DFT results

1. N₄P₂Th (space group C2, #5): hybrid DFT (HSE06) calculated E_g 3.01 eV
2. Sc2Hg3In3 (space group Pmmm): r²SCAN+rVV10 calculated E_g 0.00 eV
3. O₂₈Si₇TcY₈ (space group Cm, #8): r²SCAN0 calculated E_g 3.59 eV
4. Ag2In2Se3S (space group C2): r²SCAN+rVV10 calculated E_g 0.60 eV
5. CaAs3 (space group C2/m): hybrid DFT (HSE06) calculated E_g 0.13 eV; vs observed: CaAs3 (triclinic CaP3-family structure, P-1): band gap 0.16 eV (single crystal, 10 K, ARPES)
6. As₂Ca₂Cd (space group Cmc2₁, #36): hybrid DFT (HSE06) calculated E_g 1.62 eV; vs observed: band gap 1.0 eV (UV/vis absorption)
7. B₂BaBe₂O₆ (space group Fddd, #70): an optimally tuned hybrid with spin-orbit coupling calculated E_g 9.15 eV
8. O₁₂Sc₄Zr₃ (space group P1̄, #2): hybrid DFT (HSE06) calculated E_g 5.83 eV
9. CaGe(BO3)2 (space group R-3): DD-r²SCANH with spin-orbit coupling calculated E_g 8.69 eV
10. LaY35Mo6O72 (space group P1): hybrid DFT (HSE06) calculated E_g 3.59 eV
11. BaHfO₆SnSr (space group F4̄3m, #216): DD-RSH-CAM with spin-orbit coupling calculated E_g 7.09 eV
12. Zn2HfO4 (space group C2/m), start: r²SCAN: GW (G0W0@r²SCAN) calculated E_g 5.12 eV
13. PTe₂₆Zr₂₇ (space group P6̄m2, #187): DFT (r2SCAN) calculated E_g 0.00 eV
14. Al₅O₁₂Sc₃ (space group Ia3̄d, #230): hybrid DFT (HSE06) calculated E_g 5.88 eV
15. Bi₂Ca₂Te₅ (space group P3̄m1, #164): hybrid DFT (HSE06) calculated E_g 1.31 eV
16. BiInS2 (space group P21/m): hybrid DFT (HSE06) calculated E_g 0.17 eV
17. Cu₄Ti (space group Pnma, #62): DFT (r2SCAN) calculated E_g 0.00 eV
18. Au₅Pb (space group P6̄2m, #189): r²SCAN+rVV10 calculated E_g 0.00 eV
19. I₅InSn₂ (space group I4/mcm, #140): hybrid DFT (HSE06) calculated E_g 1.95 eV
20. Mg15TaSi16O48 (space group Cm): hybrid DFT (HSE06) calculated E_g 2.61 eV
21. BBaBiO₄ (space group Pnma, #62): DD-r²SCANH with spin-orbit coupling calculated E_g 5.81 eV
22. Cu₂S₄Ti (space group Imma, #74): hybrid DFT (HSE06) calculated E_g 0.00 eV
23. AlBiO₃ (space group Pcca, #54): hybrid DFT (HSE06) calculated E_g 3.54 eV
24. Fe₅O₁₂Si₃ (space group Cc, #9): hybrid DFT (HSE06) calculated E_g 2.10 eV
25. BiLa₂Te (space group I4₁/amd, #141): r²SCAN+rVV10 calculated E_g 0.00 eV
26. tetragonal NbO₄Y (space group I4₁/a, #88), nonmagnetic calculation: hybrid DFT (HSE06) calculated E_g 5.57 eV; vs observed: NbO4Y (monoclinic fergusonite, C2/c): band gap 4.56 eV (powder, 300 K, diffuse reflectance)
27. O₉Ti₃Y₂ (space group Pnma, #62): an optimally tuned hybrid with spin-orbit coupling calculated E_g 4.16 eV
28. alpha-BaCu₂Se₂: hybrid DFT (HSE06) calculated E_g 1.73 eV; vs observed: band gap 1.63 eV (diffuse reflectance)
29. Ca5CuO6 (space group C2/m): r²SCAN+U calculated E_g 1.60 eV
30. Mn₈O₄₈SbTe₈Y₇ (space group P1̄, #2): hybrid DFT (HSE06) calculated E_g 2.98 eV
31. C₁₇V₁₂Zr₁₂ (space group C2/m, #12), nonmagnetic calculation: DFT (r2SCAN) calculated E_g 0.00 eV
32. Li₃O₄W (space group P2/c, #13): hybrid DFT (HSE06) calculated E_g 1.10 eV